HgRh2Te (space group P-6m2, #187) | r2SCAN+rVV10 | atomic volume 19.2 Å³/atom
Cu2Li3SbO6 (space group C2/m, #12) | r²SCAN | atomic volume 9.7 Å³/atom
Ac2Cu (space group R-3m) | GGA-PBE | atomic volume 35.9 Å³/atom
Al2TaO8P (space group P222_1, #17) | r2SCAN+rVV10 | atomic volume 16.3 Å³/atom
Ga2Th (space group I4_1/amd, #141) | r2SCAN+rVV10 | atomic volume 21.9 Å³/atom; vs experiment: volume = 21.95 Å³/atom (diffraction)
NaBBr4 (space group Cmcm, #63) | r2SCAN+rVV10 | atomic volume 27.9 Å³/atom
ZnNa2S2 (space group Ibam, #72) | HSE | atomic volume 21.3 Å³/atom
MoZnN2 (space group P6_3/mmc, #194) | HSE | atomic volume 9.8 Å³/atom
CaPoO3 (space group R3c) | HSE | atomic volume 15.7 Å³/atom
TiTl2O3 (space group P2_1/m, #11) | r2SCAN+rVV10 | atomic volume 17.9 Å³/atom
Ba4Li3Ge3As2 (space group Pmm2, #25) | GGA-PBEsol | atomic volume 26.6 Å³/atom
RbSiF5 (space group R32, #155) | r²SCAN | atomic volume 16.7 Å³/atom
MnNaAs (space group P4/nmm, #129) | r²SCAN | atomic volume 20.5 Å³/atom; vs experiment: volume = 20.87 Å³/atom (diffraction)
InCl (indium(I) chloride) (space group Cmcm, #63) | r²SCAN | atomic volume 29.5 Å³/atom; vs experiment: InCl (P213): volume = 29.56 Å³/atom (diffraction)
rhombohedral KIO3 (space group R3m) | r²SCAN | atomic volume 17.9 Å³/atom; vs experiment: KIO3 (P1): volume = 17.76 Å³/atom (diffraction)
BeV2O6 (space group I-42d) | r2SCAN+rVV10 | atomic volume 16.1 Å³/atom
ZnBe3Ti2 (space group R-3m, #166) | GGA-PBEsol | atomic volume 11.7 Å³/atom
AuPd2 (space group Pnma, #62) | r²SCAN | atomic volume 15.8 Å³/atom
ZrSi2-type LuGe2 | r2SCAN+rVV10 | atomic volume 19.6 Å³/atom
ZrAsTe (space group P4/nmm, #129) | r2SCAN+rVV10 | atomic volume 24.0 Å³/atom
YTl2LiCl6 (space group Fm-3m, #225) | r2SCAN+rVV10 | atomic volume 26.2 Å³/atom
PtLuSi (space group F-43m, #216) | r²SCAN | atomic volume 20.3 Å³/atom
LaH2 (lanthanum dihydride) (space group P-62m, #189) | r²SCAN | atomic volume 14.0 Å³/atom; vs experiment: LaH2 (Fm-3m): volume = 15.00 Å³/atom (diffraction)
cubic perovskite rubidium calcium fluoride | r²SCAN | atomic volume 17.6 Å³/atom; vs experiment: volume = 17.56 Å³/atom (diffraction)